| Formula | Symmetry | Case | Theory | Remark | Result | experiment |
|---|---|---|---|---|---|---|
| (11$\bar{2}$0) In$_4$P$_2$AsSb surface | No. 156 | 4.3-Å-thick slab | GGA-PBEsol | - | ionization potential 5.3 eV | - |
| (11$\bar{2}$0) La$_2$AgSi$_3$ surface | No. 187 | 4.2-Å-thick slab | r2SCAN meta-GGA | - | surface energy 1.1 J/m2 | - |
| MgZn4O5 | Immm | Cd substituting for Zn (site 1 of 2), 1 in 20 | optB88-vdW | - | calculated widest gap near the Fermi level 1.248 eV; calculated gap between filled and empty levels 1.248 eV | Mg0.2Zn0.8O (wurtzite, P63mc): band gap 3.58 eV (film, 300 K, UV-Vis transmittance and reflectance) |
| Mg2Pd4In3 | P-3m1 | neutral In vacancy (14-fold site), 36-atom cell | r²SCAN-L | - | density of states within about 0.4 eV of the Fermi level 0.369 states/eV per atom | - |
| Rh$_2$Co$_3$Ni | No. 12 | - | HSE06 hybrid DFT | - | magnetic moment 1.5 μB/atom | - |
| (100) WGeAs surface | No. 12 | 12.0-Å-thick slab | HISS+SOC | - | work function 4.9 eV | - |
| CrIr3 | Pm-3m | Ag substituting for Cr, 1 in 8 | r2SCAN meta-GGA | - | density of states within about 0.4 eV of the Fermi level 0.765 states/eV per atom; spin polarisation near the Fermi level 23.54 %; net spin moment of the cell 8.169 μB; largest spin moment on one atom 2.431 μB | - |
| SnZrBr$_6$ | No. 12 | freestanding sheet, 2L | DFT-LDA | - | calculated smallest direct gap 1.852 eV | - |
| ZrNb$_4$CrC$_6$ | No. 10 | neutral C$_{\mathrm{i}}$ defect, 24-atom simulation cell, with respect to the elemental phases | GGA-PBEsol | not the ground state | formation energy 2.0 eV | - |
| InSb$_2$O$_4$Br | No. 123 | Cl$_{\mathrm{Br}}$ defect, 1/4 substitution | GGA-PBEsol | - | substitution energy -0.2 eV | - |
| VCoAs | No. 62 | - | DFT-LDA | - | calculated band gap 0.0 eV | - |
| (010) Zr$_2$TiGeO$_8$ surface | No. 65 | 10.0-Å-thick slab | HSE06 hybrid DFT | - | calculated smallest direct gap 2.457 eV | - |
| WRuCu2Al6 | Amm2 | - | HISS+SOC | - | calculated band gap 0.0 eV | - |
| MnNiS4 | C2/m | sheet, 1 layer | r2SCAN meta-GGA | doubtful: it includes the strain energy of another functional's geometry | formation energy -0.5 eV/atom | - |
| (100) ordered AgCl$_{0.5}$Br$_{0.5}$ surface | No. 42 | 11.2-Å-thick slab | r2SCAN meta-GGA | - | ionization potential 6.4 eV | - |
| (010) PtSeTe surface | No. 12 | 6.0-Å-thick slab | r2SCAN meta-GGA | doubtful: it includes the strain energy of another functional's geometry | surface energy 0.8 J/m2 | - |
| In3Se2S2 | C2/m | (110) surface, 3.7 Å film | PBEsol+D3(BJ) | - | calculated band gap 0.0 eV | - |
| Ga2Al3PAs4 | R3m | (11-20) surface, 6.0 Å film | GGA-PBEsol | - | ionization potential 5.3 eV | - |
| Ir5Pt | P4/mmm | - | GGA-PBEsol | without LO-TO splitting | highest zone-center phonon 197 cm-1 | - |
| tetragonal PtS | - | Na$_{\mathrm{Pt}}$ defect, 1/16 substitution | r2SCAN meta-GGA | - | substitution energy 0.1 eV | - |
| alpha-Ga2O3 | R-3c | Bi substituting for Ga, 1 in 16 | r²SCAN+D3(BJ)-ATM | - | substitution energy 4.1 eV | - |
| Y$_2$RhGa$_3$ | - | (10$\bar{1}$0)-cut slab, about 14 Å thick, orientation given in the ordered crystal's axes, with lead in place of the outermost gallium | HSEsol | - | work function 3.3 eV | - |
| Hf2ZrW3C6 | C2/m | neutral Zr-on-Hf antisite, 24-atom cell | HSEsol | - | density of states within about 0.4 eV of the Fermi level 0.226 states/eV per atom | - |
| CaNi2Cu4 | I4/mmm | (101) surface, 3.8 Å film | HISS | - | calculated band gap 0.0 eV | - |
| (100) ordered In$_{0.6}$Al$_{0.4}$Sb surface | No. 44 | 9.0-Å-thick slab | HSEsol | - | electron affinity 3.8 eV | - |
| (001) Ti$_3$VC$_3$ surface | No. 63 | 10.8-Å-thick slab | HSE06 hybrid DFT | doubtful: it includes the strain energy of another functional's geometry | surface energy 1.8 J/m2 | - |
| Ge8SnSi | Cm | - | PET-MAD-S 1.6 (machine-learned potential) | - | shear modulus (Hill average) 36.28 GPa; Young's modulus (Hill average) 90.73 GPa; highest zone-centre vibration of the computed cell 374.7 cm⁻¹; energy of mixing from Ge4Si and Ge4Sn in the C2/m structure 10.68 meV/atom; Poisson's ratio (Hill average) 0.251; Vickers hardness (empirical estimate) 5.478 GPa | - |
| In$_6$GaTe$_4$Se$_3$ | No. 8 | Cl$_{\mathrm{Se}}$ defect (site 3 of 3), 1/9 substitution | HSE06 hybrid DFT | - | density of states within about 0.4 eV of the Fermi level 0.304 states/eV per atom | - |
| (110) CaYPt$_2$ surface | No. 123 | 12.2-Å-thick slab | WC | doubtful | density of states within about 0.2 eV of the Fermi level 0.548 states/eV per atom | - |
| HfTi$_2$N | No. 65 | Pb$_{\mathrm{Ti}}$ defect, 1/18 substitution | SevenNet-0 (machine-learned potential) | - | substitution energy 1.4 eV | - |
| Pd$_3$Cu | - | (0001)-cut slab, ~9 Å thick, outermost Cu replaced by Mn | r2SCAN meta-GGA | - | magnetic moment 0.8 μB/atom | - |
| ZrU$_3$S$_4$Se$_4$ | No. 6 | - | GGA-PBEsol | - | volume 20 Å³/atom | - |